DFT results

[r2SCAN] Cu2ZrSe2S (space group C2/m, monoclinic): cell volume per atom = 20.0 Å³ per atom
[r2SCAN] SrPd2Ag2Al (space group Cmmm, orthorhombic): cell volume per atom = 19.4 Å³ per atom
[r2SCAN] Sr3Pd2Au (space group Cmmm): cell volume per atom = 26.2 Å³ per atom
[r2SCAN] LaNi4Sb2 (space group P42/mnm): cell volume per atom = 17.1 Å³ per atom
[r2SCAN] BaErAgS3 (space group C2/m, monoclinic): cell volume per atom = 24.4 Å³ per atom [observed: volume 24.02 Å³/atom (diffraction)]
[r2SCAN] AgCuSnF6 (space group P-31c, trigonal): cell volume per atom = 14.9 Å³ per atom
[r2SCAN] LaAg7Al5 (space group Imm2, orthorhombic): cell volume per atom = 18.0 Å³ per atom
[r2SCAN+U] Na2V(CO3)(PO4) (space group P21): cell volume per atom = 12.3 Å³ per atom
[r2SCAN+rVV10] Co(SH)S (space group P21/m, monoclinic): cell volume per atom = 14.4 Å³ per atom
[r2SCAN] AgGaAl (space group C2/m, monoclinic): cell volume per atom = 17.3 Å³ per atom
[r2SCAN] LiNiUSe3 (space group P21/m, monoclinic): cell volume per atom = 21.4 Å³ per atom
[r2SCAN] LaZrNi2Ge2 (space group P-3m1): cell volume per atom = 18.4 Å³ per atom
[r2SCAN] YRh2Pt (space group R-3m, rhombohedral): cell volume per atom = 17.4 Å³ per atom
[r2SCAN] ordered Ba0.5Sr0.5GaAl (space group P4mm, tetragonal): cell volume per atom = 26.5 Å³ per atom
[r2SCAN] Mg3CuAg4 (space group I4/mmm, tetragonal): cell volume per atom = 16.9 Å³ per atom
[r2SCAN] Sc3RhGa3Sn2 (space group P-62m, hexagonal): cell volume per atom = 19.4 Å³ per atom
[r2SCAN] Y2Ru3Pd (space group R-3m, rhombohedral): cell volume per atom = 17.9 Å³ per atom
[r2SCAN] Ti3VC4 (space group I4/mmm, tetragonal): cell volume per atom = 9.8 Å³ per atom
[r2SCAN] MoMn3Pt12 (space group P4/mmm): cell volume per atom = 15.1 Å³ per atom
[r2SCAN+rVV10] Bi2CuUS6 (space group R3, rhombohedral): cell volume per atom = 24.9 Å³ per atom
[r2SCAN] FeRh2Pt8 (space group C2/m, monoclinic): cell volume per atom = 14.8 Å³ per atom
[r2SCAN+U] BaCaCuO3 (space group C2/m, monoclinic): cell volume per atom = 14.6 Å³ per atom
[r2SCAN] Ba5PdAg (space group P21/m, monoclinic): cell volume per atom = 48.5 Å³ per atom
[r2SCAN] Mg3NpN4 (space group I4/mmm): cell volume per atom = 11.2 Å³ per atom
[r2SCAN] Pt5Ge (space group C2/m, monoclinic): cell volume per atom = 15.4 Å³ per atom
[r2SCAN] SrRh2SnSb (space group P4/nmm, tetragonal): cell volume per atom = 22.0 Å³ per atom
[r2SCAN] Sc2Ti2Sn2O (space group I4/mmm, tetragonal): cell volume per atom = 18.6 Å³ per atom
[r2SCAN] Ca2Au3Sb (space group Fmmm): cell volume per atom = 24.2 Å³ per atom
[r2SCAN] CaScRh (space group P4/nmm, tetragonal): cell volume per atom = 23.6 Å³ per atom
[r2SCAN] Mo12NiSi3 (space group Pmmm, orthorhombic): cell volume per atom = 14.5 Å³ per atom
[r2SCAN] SrMgAgZn2 (space group Imm2, orthorhombic): cell volume per atom = 22.4 Å³ per atom
[r2SCAN] Mg2Ni3Ge (space group R-3m): cell volume per atom = 13.4 Å³ per atom